* 2H-MoTe2, tellurium-site selenium (Se_Te), dopant: Se, 25%: rVV10 calculated widest gap near the Fermi level 0.537 eV, calculated gap between filled and empty levels 0.537 eV; vs experimental value: undoped MoTe2 (2H, P63/mmc): band gap = 1.0 eV
* monazite-type CaO4S (P21/c), sulfur-site tellurium (Te_S), substituted fraction x = 1/4: HSE12 calculated widest gap near the Fermi level 5.612 eV, calculated gap between filled and empty levels 5.612 eV
* Ge8S3Se4Te (Pm), neutral selenium-on-sulfur antisite (Se_S) (site 3 of 3), 32-atom simulation cell: HSE06 calculated widest gap near the Fermi level 1.294 eV, calculated gap between filled and empty levels 1.294 eV
* Ge2Lu2O7 (C2/m): HISS calculated widest gap near the Fermi level 6.753 eV, calculated gap between filled and empty levels 6.753 eV
* CaCd2Cs2O4 (C2/m), neutral cadmium self-interstitial (Cd_i), 27-atom simulation cell: PBEsol calculated widest gap near the Fermi level 1.381 eV, calculated gap between filled and empty levels 1.381 eV
* CuLaO8W2 (P-1), oxygen-site nitrogen (N_O) (site 7 of 8), substituted fraction x = 1/16: r2SCAN+rVV10 calculated widest gap near the Fermi level 1.813 eV, calculated gap between filled and empty levels 0.044 eV
* Ge2N4Zr (Cc), zirconium-site vanadium, substituted fraction x = 1/4: HSE06 calculated widest gap near the Fermi level 2.271 eV, calculated gap between filled and empty levels 2.271 eV, net spin moment of the cell 1 μB, largest spin moment on one atom 0.799 μB
* CdZnI4 (P-4m2): HSE06+D3(BJ) calculated widest gap near the Fermi level 3.271 eV, calculated gap between filled and empty levels 3.271 eV
* Bi4MgO8 (P-1): DSH calculated widest gap near the Fermi level 2.200 eV, calculated gap between filled and empty levels 2.200 eV
* chalcopyrite AgGaS2, gallium-site indium (In_Ga), dopant: In, 10%: HSE06 calculated widest gap near the Fermi level 2.143 eV, calculated gap between filled and empty levels 2.143 eV; vs experimental value: undoped AgGaS2 (chalcopyrite, I-42d): band gap = 2.75 eV
* stannite-type Cu2SiTe4Zn: HSE06 calculated widest gap near the Fermi level 1.044 eV, calculated gap between filled and empty levels 1.044 eV; vs experimental value: band gap = 1.47 eV (tetragonal)
* NiPbF6 (R-3), Sn substituting for Pb, 1 in 4: HISS calculated widest gap near the Fermi level 4.900 eV, calculated gap between filled and empty levels 4.900 eV, net spin moment of the cell 8 μB, largest spin moment on one atom 1.823 μB
* MoS6SnW, neutral sulfur monovacancy (V_S) (next to 1 Sn and 2 W) in a sheet, 27-atom simulation cell: r2SCAN calculated widest gap near the Fermi level 0.591 eV, calculated gap between filled and empty levels 0.591 eV
* GdKO3Pd (C2/m), neutral oxygen monovacancy (V_O) (next to 1 Pd), 36-atom simulation cell: DSH calculated widest gap near the Fermi level 2.628 eV, calculated gap between filled and empty levels 2.628 eV, net spin moment of the cell 42 μB, largest spin moment on one atom 6.995 μB
* MgCdZnSe3 (P3m1), In substituting for Zn (site 2 of 2), 1 in 6: r2SCAN (remark: doubtful: the moment doesn't fit the electron count, so bands are partly filled on this k-mesh) calculated widest gap near the Fermi level 1.101 eV, calculated gap between filled and empty levels 0.000 eV
* Mg3S4Te2Zn3 (P3m1): HSE12s calculated widest gap near the Fermi level 1.151 eV, calculated gap between filled and empty levels 1.151 eV
* F6K2Zr (C2/c), fluorine-site oxygen (O_F) (5-fold site), substituted fraction x = 1/24: r2SCAN+D3(BJ)-ATM (remark: doubtful) calculated widest gap near the Fermi level 3.065 eV
* Al2AsGaP2 (Imm2): r2SCAN calculated widest gap near the Fermi level 1.771 eV, calculated gap between filled and empty levels 1.771 eV
* orthorhombic LaO4Ta, oxygen-site selenium (Se_O) (site 4 of 4), dopant: Se, 12.5%: HSE06 calculated widest gap near the Fermi level 2.928 eV, calculated gap between filled and empty levels 2.928 eV
* 3R β-CCuNS (R3m), copper-site titanium (Ti_Cu), substituted fraction x = 1/16: HSE06 (remark: doubtful) calculated widest gap near the Fermi level 1.471 eV; vs experimental value: undoped CCuNS (beta, hexagonal (rhombohedral), R3m): band gap = 3.6 eV (powder, UV-visible absorption)
* Ba2CN2Br2 (C2/m), Se substituting for Br, 1 in 8: HSE06 calculated widest gap near the Fermi level 3.456 eV, calculated gap between filled and empty levels 1.322 eV, net spin moment of the cell 1 μB, largest spin moment on one atom 0.795 μB
* CaI6Sr2, neutral iodine monovacancy (V_I) (next to 3 Sr) in a sheet, 45-atom simulation cell: HISS calculated widest gap near the Fermi level 3.576 eV, calculated gap between filled and empty levels 1.562 eV, net spin moment of the cell 1 μB, largest spin moment on one atom 0.066 μB
* CsGaH4 (Pnma), gallium-site tin (Sn_Ga), dopant: Sn, 12.5%: PBEsol+D3(BJ) calculated widest gap near the Fermi level 2.459 eV, calculated gap between filled and empty levels 0.635 eV
* AlHNaP (P63mc), neutral interstitial oxygen (O_i), 72-atom simulation cell: DD-r2SCANH calculated widest gap near the Fermi level 3.866 eV, calculated gap between filled and empty levels 3.866 eV
* Mg2Mo3O8 (P63mc), Sn substituting for Mo, 1 in 6: DD-r2SCANH (remark: doubtful: a label or description may not fit the structure that was computed) calculated widest gap near the Fermi level 1.274 eV, calculated gap between filled and empty levels 1.274 eV
* GaIn3SSe3, gallium-site zinc (Zn_Ga) in a sheet, substituted fraction x = 1/4: WC calculated widest gap near the Fermi level 1.038 eV, calculated gap between filled and empty levels 0.148 eV
* double perovskite AlO6Sr2Ta (Fm-3m), strontium-site yttrium (Y_Sr), dopant: Y, 12.5%: r2SCAN+SOC calculated widest gap near the Fermi level 4.253 eV, calculated gap between filled and empty levels 0.000 eV
* O7V2Zr (Pa-3), zirconium-site indium (In_Zr), substituted fraction x = 1/4: DD-r2SCANH calculated widest gap near the Fermi level 3.852 eV, net spin moment of the cell 1 μB, largest spin moment on one atom 0.098 μB; vs experimental value: undoped O7V2Zr (Pa-3): optical gap = 2.05 eV (ceramic, 298 K, UV-vis absorption)
* O2Si (P212121): DD-r2SCANH calculated widest gap near the Fermi level 10.51 eV, calculated gap between filled and empty levels 10.51 eV; vs experimental value: O2Si (amorphous, fused silica): band gap = 9.0 eV (298 K)
* pseudowollastonite-type O3SiSr: HSE06 calculated widest gap near the Fermi level 6.421 eV, calculated gap between filled and empty levels 6.421 eV
* Be2Zn3SSe4 (I-4m2), Te substituting for S, 1 in 5: HISS calculated widest gap near the Fermi level 3.460 eV, calculated gap between filled and empty levels 3.460 eV
* NaBi2TaO6 (R3): HSE03 calculated widest gap near the Fermi level 4.158 eV, calculated gap between filled and empty levels 4.158 eV